Ir3Rb2CsS6 (Cm), +1% (001) biaxial strain
functional: DFT-HSE06
lowest Γ-point phonon frequency excluding acoustic modes (imaginary reported as negative): 69.83 cm-1

half-Heusler lithium zinc arsenide (F-43m), pressure: 4.5 GPa
functional: PBEsol on HSE06 bands + SOC
300 K electron mobility averaged over x, y and z: 298.1 cm²/Vs
orientation-averaged mobility of holes at room temperature: 283.4 cm²/Vs
expt.: LiZnAs (F-43m): hole mobility = 30 cm²/(V s) (1e+17 carriers per cm³, 295 K, Hall mobility, Hall effect); LiZnAs (F-43m) at ambient pressure: electron mobility = 4.8 cm²/(V s)

KScF4 (P4/mmm)
functional: DFT-r2SCAN
remark: without LO-TO splitting
top zone-centre optical mode: 463 cm-1

NiCoZrHf (Amm2), -2% (001) biaxial strain
functional: AM05
N(E) within ~0.2 eV of EF: 0.762 states/eV per atom
average electron speed at the Fermi level: 3.088 10⁵ m/s

IrCuSiS4 (Imma)
functional: optB88-vdW
effective mass of electrons: 0.44 m₀

NaAsF6 (sodium hexafluoroarsenate) (R-3)
functional: WC
remark: without LO-TO splitting
top zone-centre optical mode: 656 cm-1

CSi9 (R3m)
functional: GFN1-xTB (tight binding)
cell volume per atom: 19.8 Å³/atom

Zn4SO3 (P-43m)
functional: PET-OMAD-S (machine-learned potential)
directionally averaged lattice thermal conductivity κL at room temperature: 19.56 W/(m K)
average κL at room temperature (isotopically pure): 20.41 W/(m K)

GaZnCa2 (Fm-3m), in the Ca2AuGa lattice
functional: WC
remark: without LO-TO splitting
top zone-centre optical mode: 200 cm-1

AlIn2As3 (C222_1)
functional: HSE12
calculated lowest direct band-gap energy E_dir: 1.393 eV

Se2Cl (C2/m)
functional: PET-MAD-S 1.6+D3(BJ) (machine-learned potential)
remark: without LO-TO splitting
top zone-centre optical mode: 260 cm-1

AgY (Cmcm)
functional: DFT-HSE06
lowest Γ-point phonon frequency excluding acoustic modes (imaginary reported as negative): 86.71 cm-1